Calculated properties

compound	symmetry	case	measured	theory	remark	result
monoclinic MoIr₃Mn₂	C2/m	-	-	DFT-PBEsol	not the ground state	theoretical density 16.24 g/cm3; ⟨dNN⟩ 2.612 Å; cell length a 8.741 Å; unit cell dimension b 2.662 Å; unit-cell parameter c 7.581 Å; conventional-cell β 114.9 °
hexagonal gadolinium oxysulfide	-	-	ordered moment = 6.78 μB (powder, for Gd, 1.8 K, magnetisation plateau above 12 T)	DFT-r2SCAN	-	largest local magnetic moment (spin contribution) 6.753 μB
rhombohedral LiRuO₃	R-3	-	-	SevenNet-l3i5 (machine-learned potential)	-	elastic stiffness coefficient c11 139.2 GPa; elastic stiffness coefficient c12 82.86 GPa; elastic stiffness coefficient c13 27.44 GPa; elastic stiffness coefficient c33 66.93 GPa; elastic stiffness coefficient c44 -0.09 GPa
MgHg3S4	R3m	-	-	PET-OMAD-S (machine-learned potential)	-	cell volume per atom 24.6 Å3/atom
tetragonal LaYLiAl	P4mm	-	-	SCAN	-	average DOS within approximately ±0.2 eV of the Fermi level 0.605 states/eV per atom; ⟨vF⟩ 2.786 10⁵ m/s
cubic ZrFeCo₄	F-43m	-	-	DFT-PBEsol	-	magnetic moment per atom 1.25 μB/atom
cubic niobium (Nb)	Im-3m	-	-	DFT-PBEsol	-	average DOS within approximately ±0.2 eV of the Fermi level 1.528 states/eV per atom; ⟨vF⟩ 5.614 10⁵ m/s
cubic Ba₂UMnS₆	Fm-3m	[110] axis strained uniaxially by +1.5%	-	DFT-HSE06	-	magnetic moment per atom 0.50 μB/atom
TiMnO₃-II	-	-	TiMnO3 (R-3): volume = 10.89 Å³/atom (diffraction)	MACE-MPA-0 (machine-learned potential)	-	cell volume per atom 11.5 Å3/atom
tetragonal ZrRhAu	I4mm	-	-	MACE-MPA-0 (machine-learned potential)	-	polycrystalline shear modulus in the Voigt-Reuss-Hill approximation 52.38 GPa; polycrystalline Young's modulus (Hill) 139.5 GPa; elastic stiffness coefficient c11 165.8 GPa; elastic stiffness coefficient c12 128.5 GPa; elastic stiffness coefficient c13 105.5 GPa; elastic stiffness coefficient c33 239.7 GPa
Ru8Cu	I4/mmm	-	-	AM05	-	average DOS within approximately ±0.2 eV of the Fermi level 0.900 states/eV per atom
Cd5OS4	I-4m2	-	-	MACE-MPA-0 (machine-learned potential)	-	polycrystalline shear modulus in the Voigt-Reuss-Hill approximation 14.45 GPa; polycrystalline Young's modulus (Hill) 40.01 GPa; elastic stiffness coefficient c11 89.19 GPa; elastic stiffness coefficient c12 33.89 GPa; elastic stiffness coefficient c13 51.98 GPa; elastic stiffness coefficient c33 65.10 GPa
monoclinic HgN₂	C2/m	at p = 1 GPa	-	PET-OMAD-S+D3(BJ) (machine-learned potential)	doubtful: it relaxed to a cell whose proportions differ from the given one's by over 8%	cell volume per atom 17.8 Å3/atom
tetragonal YMnRuGe₂	I-4m2	-	-	DFT-PBEsol	-	cell volume per atom 16.8 Å3/atom
monoclinic CoCu₂Al₄	C2/m	-	-	r2SCAN+rVV10	-	calculated energy gap 0.00 eV
orthorhombic AlIn₂Sb₃	Imm2	[100] axis strained uniaxially by +2%	-	DFT-PBEsol	-	cell volume per atom 26.1 Å3/atom
rhombohedral Au₆In₅Bi	R32	uniaxially strained by +4.5% along [1-100], zero transverse strain	-	HSE12	-	calculated energy gap 0.00 eV
tetragonal Fe₅WSi₄	P4/mmm	-	-	DFT-HSE06	without LO-TO splitting	top zone-centre optical mode 525 cm⁻¹
monoclinic Ga₃Al₅PAs₇	Pm	[001] axis strained uniaxially by +0.8%	-	DFT-HSE06	-	calculated smallest direct gap 1.923 eV; energy difference ΔE with respect to the unstrained lattice 0.562 meV atom⁻¹; uniaxial stress (tension positive) 1.338 GPa
Mn3Co5Pd2	P3m1	-	-	DFT-r2SCAN	-	magnetic moment per atom 2.12 μB/atom
orthorhombic Ba₃Ge₄	Cmmm	(001) in-plane biaxial strain of -1%	unstrained Ba3Ge4 (Cmmm): volume = 31.12 Å³/atom (diffraction)	DFT-PBEsol	-	cell volume per atom 30.0 Å3/atom
rhombohedral ScInS₂	R3m	-	-	optB86b-vdW	-	calculated smallest direct gap 1.504 eV
trigonal Sn₅S₇	P-3m1	(0001) in-plane biaxial strain of -0.8%	-	r2SCAN+rVV10	-	average DOS within approximately ±0.4 eV of the Fermi level 0.352 states/eV per atom; avg. in-plane stress (+ = tension) -0.880 GPa
C32H30O8S2	P-1	at 0.5 GPa	-	HSE06+D3(BJ)	doubtful: the cell isn't fully relaxed	CBM effective mass 3.83 mₑ